First-principles data

PET-MAD-S 1.6 (machine-learned potential) gives trigonal Ge3P4 (P31c, trigonal) an average volume per atom of 22.0 A^3/atom.

GFN1-xTB (tight binding) gives monoclinic Ge5Si9 (C2, monoclinic) (ε_biax = -0.8% in the (001) plane) an average volume per atom of 22.6 A^3/atom.

PBEsol gives hexagonal BaAlGe (P-6m2, hexagonal) (ε_biax = +0.75% in the (0001) plane) an average volume per atom of 27.9 A^3/atom.

PBE predicts that K2CdSiSe4 (I-4) (+1.5% uniaxial strain along [110]) has an average volume per atom of 31.1 A^3/atom.

PBE gives cubic BaSrTiSnO6 (F-43m, cubic) an average volume per atom of 13.7 A^3/atom.

PET-OMat-S (machine-learned potential) predicts that orthorhombic Hf3ZrO8 (Pmm2, orthorhombic) has an average volume per atom of 11.3 A^3/atom.

GFN1-xTB (tight binding) predicts that trigonal HfSi3C4 (P3m1, trigonal) has an average volume per atom of 12.5 A^3/atom.

rev-vdW-DF2 gives hexagonal B6N5P (P-6m2, hexagonal) (at a pressure of 2 GPa) an average volume per atom of 9.7 A^3/atom.

LDA gives BaPbZr2O6 (P4/mmm) an average volume per atom of 14.2 A^3/atom.

MACE-MPA-0 (machine-learned potential) predicts that hexagonal Pd4SiGe (P-6m2, hexagonal) (at a pressure of 3 GPa) has an average volume per atom of 14.6 A^3/atom.

PBEsol gives orthorhombic HfSn3O8 (Pmmm, orthorhombic) (at a pressure of 3 GPa) an average volume per atom of 10.7 A^3/atom.

r2SCAN gives orthorhombic Ta10Ge3Si3 (Fmm2, orthorhombic) (ε_[100] = -1%, uniaxial) an average volume per atom of 16.1 A^3/atom.

PBE gives monoclinic Pt3NiGe2Si2 (Pm, monoclinic) (ε_[010] = +2.4%, uniaxial) an average volume per atom of 15.5 A^3/atom.

PBEsol gives trigonal Ti2S (P-3m1, trigonal) an average volume per atom of 15.7 A^3/atom. In experiments on Ti2S (Pnnm), the volume is 14.72 Å³/atom (diffraction).

MACE-MPA-0 (machine-learned potential) predicts that hexagonal In2AlN3 (P6_3mc, hexagonal) has an average volume per atom of 14.2 A^3/atom.

PBEsol gives tetragonal Ba3RhSbO7 (I4mm, tetragonal) an average volume per atom of 15.0 A^3/atom.